Au2ScLuBa2Te6 (#12)
functional: DFT (PBEsol)
remark: doubtful: the gap is so narrow that the bands may be inverted
directionally averaged hole effective mass (harmonic mean): 0.231 m_0

Zn6S2Se3Te (#6)
functional: PET-MAD-S 1.6 (machine-learned potential)
shear modulus (VRH average): 30.09 GPa
Hill Young's modulus EH: 77.69 GPa
Poisson's ratio (Voigt–Reuss–Hill average): 0.291
longitudinal sound speed in the polycrystalline material: 4.503 km/s
isotropic aggregate VS: 2.444 km/s
Debye temperature from elastic constants: 287.3 K

Ga2Mn5Si (#139)
functional: HSE06 hybrid DFT
average volume per atom: 16.1 Å³/atom

Pb2HfCaO6 (#99), lattice parameters set to BaHfPb2O6 values
functional: r2SCANh
computed band gap: 2.05 eV

SrO2 (#205)
functional: MACE-MPA-0 (machine-learned potential)
average volume per atom: 16.0 Å³/atom
experiment: SrO2 (I4/mmm): volume = 13.76 Å³/atom (diffraction)

Rb2LiRhF6 (Fm-3m)
functional: HSE06 hybrid DFT
strong optical absorption onset E_onset at 10 μm⁻¹: 7.420 eV
reflectance at 589 nm: 4.581 %
real part of the complex refractive index at 589 nm: 1.545
589 nm extinction coefficient: 0.000
real part of the complex refractive index at 193 nm: 1.756
193 nm extinction coefficient: 0.000

AuS (#194)
functional: rev-vdW-DF2
near-Fermi-level density of states (DOS, window half-width ≈ 0.2 eV): 0.688 states/eV per atom
average electron speed at the Fermi level: 4.791 10⁵ m/s
E − E(P21/c): 307.9 meV per atom

Sc2C (#164)
functional: DFT (PBEsol)
near-Fermi-level density of states (DOS, window half-width ≈ 0.2 eV): 0.911 states/eV per atom
average electron speed at the Fermi level: 2.115 10⁵ m/s
second-order elastic constant C11: 188.5 GPa
second-order elastic constant C12: 61.70 GPa
second-order elastic constant C13: 16.85 GPa
second-order elastic constant C33: 136.1 GPa

TiAl2O5 (#58), at 5 GPa
functional: MS2
conduction-band effective mass: 2.08 m_0

Cr2LaSi2 (#139), -1.6% [110] uniaxial strain
functional: DFT (PBEsol)
net magnetization: 0.00 Bohr magnetons per atom

SrTe3 (#113)
functional: r2SCAN meta-GGA
directionally averaged hole effective mass (harmonic mean): 0.865 m_0
shear modulus (VRH average): 17.69 GPa
Hill Young's modulus EH: 44.30 GPa
second-order elastic constant C11: 49.34 GPa
second-order elastic constant C12: 30.53 GPa

Rh6CoTa (#123)
functional: SevenNet-l3i5 (machine-learned potential)
shear modulus (VRH average): 79.26 GPa
Hill Young's modulus EH: 214.2 GPa
second-order elastic constant C11: 379.2 GPa
second-order elastic constant C12: 132.4 GPa
second-order elastic constant C13: 205.2 GPa
second-order elastic constant C33: 318.3 GPa

ScKC2O6 (#148), lattice parameters set to KTlC2O6 values
functional: r2SCAN meta-GGA
mean NN distance: 1.533 Å
mean distance d_avg of the 6 nearest atoms from the Sc site: 2.115 Å

Mo3Co2NiSi3 (P3m1), -1% uniaxial strain along [1-100]
functional: PET-OMat-S (machine-learned potential)
E_strained − E_unstrained: 0.369 meV per atom
applied uniaxial stress (σ > 0 for tension): -0.830 GPa

C14 Co2Ta (#194), +4.5% [11-20] uniaxial strain, lateral dimensions fixed
functional: DFT (PBEsol)
near-Fermi-level density of states (DOS, window half-width ≈ 0.4 eV): 1.503 states/eV per atom
E_strained − E_unstrained: 32.00 meV per atom
applied uniaxial stress (σ > 0 for tension): 17.76 GPa

GaAlP2Te4Se4 (#1), -0.5% [100] uniaxial strain
functional: MACE-MPA-0 (machine-learned potential)
average volume per atom: 31.4 Å³/atom